dolomite-type BaTi(BO3)2 (R-3)
functional: DFT-HSE06
ε(0): 16.5
measured: static permittivity = 11.5 (ceramic, at microwave frequency)

AsSeI (P21/c, monoclinic)
functional: r²SCAN+rVV10
ε(0): 17.7

Na2S2O8 (P-1)
functional: DFT-r2SCAN
ε(0): 5.2

La2Be2O5 (C2/c, monoclinic)
functional: DFT-r2SCAN
ε(0): 36.8
measured: static permittivity = 25

Li7O2BrCl2 (I4/mmm, tetragonal)
functional: DFT-r2SCAN
ε(0): 17.6

perovskite YGaO3 (Pnma, orthorhombic)
functional: DFT-r2SCAN
ε(0): 19.0

Li4SrP2 (R-3m, rhombohedral)
functional: DFT-r2SCAN
ε(0): 14.7

NaAlSiO4 (Pc)
functional: r²SCAN+rVV10
ε(0): 4.9
measured: NaAlSiO4 (nepheline, P63): static permittivity = 6.2 (at 50 Hz)

KB2PO6 (Cc, monoclinic)
functional: r²SCAN+rVV10
ε(0): 5.0

RbPdPS4 (I4/mcm, tetragonal)
functional: r²SCAN+rVV10
ε(0): 5.7

LaLuSe3 (Cmcm, orthorhombic)
functional: DFT-r2SCAN
ε(0): 18.3

hexagonal Na3Sb (P63/mmc, hexagonal)
functional: r²SCAN+rVV10
ε(0): 12.3

Li2BaSnS4 (I-42m, tetragonal)
functional: DFT-r2SCAN
ε(0): 9.2

ZnSi2O5 (Cccm, orthorhombic)
functional: DFT-r2SCAN
ε(0): 4.8

AlBr2O4(ClO2) (P1, triclinic)
functional: DFT-r2SCAN
ε(0): 4.8

HoNbO4 (C2/c)
functional: DFT-r2SCAN
ε(0): 19.4

KAg(CN)2 (P-31c)
functional: DFT-HSE06
ε(0): 3.7

Tl4Ta2S11 (P-1, triclinic)
functional: r²SCAN+rVV10
ε(0): 13.9

NaCl-type CuCl
functional: DFT-r2SCAN
ε(0): 74.2
measured: CuCl (F-43m): static permittivity = 7.9 (300 K)

K4HgP2 (R-3m, rhombohedral)
functional: r²SCAN+rVV10
ε(0): 7.6

KI2O5F (Pc, monoclinic)
functional: r²SCAN+rVV10
ε(0): 10.5

Sn2SiS4 (P21, monoclinic)
functional: r²SCAN+rVV10
ε(0): 38.7

KSn3SbTe5 (R3m, rhombohedral)
functional: r²SCAN+rVV10
ε(0): 126.0

KBi(IO3)4 (Pnc2, orthorhombic)
functional: r²SCAN+rVV10
ε(0): 16.0

Hf3HF11 (P1)
functional: DFT-r2SCAN
ε(0): 11.6

TlScS2 (P63/mmc, hexagonal)
functional: DFT-r2SCAN
ε(0): 27.9

KInS2 (R-3m, rhombohedral)
functional: DFT-r2SCAN
ε(0): 12.1

BeSnF4 (C2221, orthorhombic)
functional: DFT-r2SCAN
ε(0): 8.4

Ge23Si4 (Fd-3m, cubic)
functional: r²SCAN+rVV10
ε(0): 15.4

LuNbO4 (P2/c, monoclinic)
functional: DFT-r2SCAN
ε(0): 17.7
measured: LuNbO4 (C2/c): static permittivity = 17.4 (ceramic, microwave frequency (GHz))

MgAl2Se2S2 (R-3m, rhombohedral)
functional: r²SCAN+rVV10
ε(0): 7.9

WTeO6 (P312)
functional: DFT-r2SCAN
ε(0): 26.8